DFT results

CdZn₃O₄ in R3̄m, No. 166
functional: r²SCAN
volume per atom: 11 Å³ per atom

LaCrO3 in R-3c, -3% biaxial strain in the (10-10) plane
functional: CHGNet 0.3.0 (machine-learned potential)
volume per atom: 12 Å³ per atom
experiment: unstrained LaCrO3 (R-3c): volume = 11.79 Å³/atom (diffraction)

LaNiAs₂ in P4/nmm, No. 129
functional: GGA-PBEsol
volume per atom: 20 Å³ per atom

La₄Ni₈AgAuSb₆ in I4̄2m, No. 121
functional: SevenNet-0 (machine-learned potential)
volume per atom: 20 Å³ per atom

Pt₅Ni₃ in R3̄m, No. 166
functional: GGA-PBEsol
volume per atom: 14 Å³ per atom

Sc4Te3Se in Pm-3m, Imma order with 50% unlike pairs
functional: GGA-PBEsol
volume per atom: 23 Å³ per atom

C₁₄H₁₀N₄O₄ in P1̄, No. 2, at p = 0.5 GPa
functional: r2SCAN+D3(BJ)-ATM
volume per atom: 10 Å³ per atom
experiment: C14H10N4O4 (P-1) at ambient pressure: volume = 10.53 Å³/atom (298 K, diffraction)

Sc₂In₂BN₅ in R3m, No. 160
functional: GGA-PBEsol
volume per atom: 11 Å³ per atom